{"compound": "cubic CoIrZrMg", "space_group": "F-43m, No. 216", "system": "+1.5% biaxial strain in the (110) plane", "method": "r²SCAN", "remark": "without LO-TO splitting", "maximum zone-center phonon frequency (no LO-TO splitting) [1/cm]": 315}
{"compound": "orthorhombic Mo3W2Nb", "space_group": "Amm2, No. 38", "method": "PET-OMAD-S (machine-learned potential)", "formation energy from the elements [eV atom⁻¹]": -0.03}
{"compound": "Y2LuAlO6", "space_group": "R-3", "method": "r²SCAN+D3(BJ)", "volume per atom [Å3/atom]": 12.0}
{"compound": "cubic In2RhPd", "space_group": "Fm-3m, No. 225", "method": "DFT-LDA", "remark": "without LO-TO splitting", "maximum zone-center phonon frequency (no LO-TO splitting) [1/cm]": 166}
{"compound": "tetragonal Sb2CrO2Te3", "space_group": "I4/mmm, No. 139", "method": "HSE", "net magnetic moment μ [μB per atom]": 0.37}
{"compound": "monoclinic ScBrI2", "space_group": "Cm, No. 8", "method": "r²SCAN+D3(BJ)", "remark": "doubtful", "effective mass of electrons [m_e]": 2.84}
{"compound": "orthorhombic Al5InP6", "space_group": "C222, No. 21", "method": "r²SCAN", "hole conductivity effective mass (directional harmonic mean) [m_e]": 0.428}
{"compound": "orthorhombic Pt3Au2La", "space_group": "Cmmm, No. 65", "method": "r²SCAN", "mass density [g/cm³]": 15.77, "⟨dNN⟩ [Å]": 2.784, "cell parameter a [Å]": 5.493, "b-axis lattice constant [Å]": 9.471, "unit cell dimension c [Å]": 4.526, "Au-site bond length averaged over the 8 nearest neighbours [Å]": 2.767}
{"compound": "monoclinic PtFrCl5F", "space_group": "Cm, No. 8", "method": "r²SCAN", "volume per atom [Å3/atom]": 28.3}
{"compound": "ZrTi3C4", "space_group": "Pm-3m", "method": "HISS+SOC", "calculated energy gap [eV]": 0.00}
{"compound": "cubic SiC2N4", "space_group": "Pn-3m, No. 224", "method": "PET-MAD-S 1.6+D3(BJ) (machine-learned potential)", "remark": "without LO-TO splitting", "maximum zone-center phonon frequency (no LO-TO splitting) [1/cm]": 2402}
{"compound": "orthorhombic Ga2STe2", "space_group": "Imm2, No. 44", "method": "HISS", "volume per atom [Å3/atom]": 28.8}
{"compound": "tetragonal AlB3N4", "space_group": "P-4m2, No. 115", "system": "at 3 GPa", "method": "r²SCAN", "cell parameter a [Å]": 2.662, "unit cell dimension c [Å]": 7.744, "mass density [g/cm³]": 3.492, "⟨dNN⟩ [Å]": 1.621, "distance from boron to the closest atom in its first coordination shell [Å]": 1.593, "longest B bond length in the first coordination shell [Å]": 1.602}
{"compound": "monoclinic SnTiBa2O6", "space_group": "C2/m, No. 12", "system": "on the lattice of Ba2PbSnO6", "method": "HSE06+BSE", "remark": "doubtful: the k-points may have missed a band edge, or a crossing of bands", "EB of the lowest-lying direct exciton [eV]": 0.441}
{"compound": "MgCdHg4Te6", "space_group": "P3m1", "system": "+1% biaxial strain in the (0001) plane", "method": "r²SCAN", "remark": "without LO-TO splitting", "maximum zone-center phonon frequency (no LO-TO splitting) [1/cm]": 252}
{"compound": "rhombohedral Sn2InNi3", "space_group": "R32, No. 155", "method": "r²SCAN", "remark": "doubtful", "NiSn–NiIn mixing energy (P63/mmc endmembers as reference) [meV atom⁻¹]": -8.280}
{"compound": "RbRhS2", "space_group": "R-3m", "method": "PET-MAD-S 1.6 (machine-learned potential)", "remark": "without LO-TO splitting", "maximum zone-center phonon frequency (no LO-TO splitting) [1/cm]": 317}
{"compound": "CdZnSSe", "space_group": "Pmm2", "system": "-1.2% biaxial strain in the (001) plane", "expt.": "Cd0.5Zn0.5S0.5Se0.5 (wurtzite, P63mc): band gap = 2.45 eV (film, 300 K, optical transmission)", "method": "rSCAN", "calculated energy gap [eV]": 1.40}
{"compound": "monoclinic Nb2S5", "space_group": "C2/m, No. 12", "method": "GGA-PBEsol", "formation energy from the elements [eV atom⁻¹]": -0.63}
{"compound": "tetragonal AlCu2Rh", "space_group": "P4mm, No. 99", "method": "PET-OMat-S (machine-learned potential)", "remark": "without LO-TO splitting", "maximum zone-center phonon frequency (no LO-TO splitting) [1/cm]": 319}
{"compound": "trigonal GaIn2As3", "space_group": "P3m1, No. 156", "method": "PET-OMat-S (machine-learned potential)", "orientation-averaged phonon thermal conductivity at 300 K [W/m-K]": 13.42, "300 K lattice thermal conductivity (LTC) transverse to the c axis [W/m-K]": 13.67, "κL along the c axis at 300 K [W/m-K]": 12.92, "direction-averaged lattice contribution to the thermal conductivity at 300 K with every element isotopically pure [W/m-K]": 13.47}
{"compound": "tetragonal CdAg2SiTe4", "space_group": "I-42m, No. 121", "method": "HSE", "calculated energy gap [eV]": 1.08}
{"compound": "cubic perovskite TiSrO3", "system": "+1.12% shear strain between [110] and [001]", "method": "DFT-LDA", "ΔE vs. the undeformed cell [meV atom⁻¹]": 0.541, "σ_shear [GPa]": 1.356}
{"compound": "half-Heusler IrTiSb", "method": "SCAN", "volume per atom [Å3/atom]": 18.8}
{"compound": "hexagonal NiTiGe", "space_group": "P-62m, No. 189", "method": "DFT-LDA", "average DOS within approximately ±0.4 eV of the Fermi level [states/eV per atom]": 0.702}
{"compound": "NaCa2AlS4", "space_group": "I-42m", "method": "r²SCAN", "mass density [g/cm³]": 2.069, "⟨dNN⟩ [Å]": 2.457, "cell parameter a [Å]": 6.671, "unit cell dimension c [Å]": 9.318, "Ca-site bond length averaged over the 4 nearest neighbours [Å]": 2.705}
{"compound": "rhombohedral Ni2Co2Ru", "space_group": "R-3m, No. 166", "system": "-0.8% biaxial strain in the (0001) plane", "method": "MACE-MPA-0 (machine-learned potential)", "ΔE vs. the undeformed cell [meV atom⁻¹]": 2.471, "average in-plane stress (tensile positive) [GPa]": -4.282}
{"compound": "orthorhombic Ni2Te", "space_group": "Cmcm, No. 63", "system": "+0.5% biaxial strain in the (010) plane", "method": "r²SCAN+rVV10", "remark": "without LO-TO splitting", "maximum zone-center phonon frequency (no LO-TO splitting) [1/cm]": 276}
{"compound": "Ge8S3SeTe4", "space_group": "R-3m", "method": "PET-OMat-S (machine-learned potential)", "formation energy from the elements [eV atom⁻¹]": -0.11}
{"compound": "tetragonal ZrAsP", "space_group": "P4/nmm, No. 129", "method": "GGA-PBEsol", "mass density [g/cm³]": 6.312, "⟨dNN⟩ [Å]": 2.672, "cell parameter a [Å]": 3.598, "unit cell dimension c [Å]": 8.012, "Zr-site bond length averaged over the 9 nearest neighbours [Å]": 2.752}
{"compound": "triclinic SeTe2", "space_group": "P1, No. 1", "method": "r²SCAN+D3(BJ)", "volume per atom [Å3/atom]": 31.8}
{"compound": "GeSi4", "space_group": "I-4m2", "method": "PET-OMat-S (machine-learned potential)", "lowest ω_opt(Γ) (< 0 if imaginary) [1/cm]": 86.88}